First-principles data

AlB2-type manganese diboride [P6/mmm, No. 191] / r²SCAN / atomic volume: 8 Å³/atom [experiment: volume = 7.92 Å³/atom (diffraction)]
LiTlSe [P4/nmm] / r2SCAN+rVV10 / atomic volume: 24 Å³/atom
Ca3ZnO4 [Cm] / HSE / atomic volume: 15 Å³/atom
Na2CdTeS [P3m1, No. 156] / r²SCAN / atomic volume: 26 Å³/atom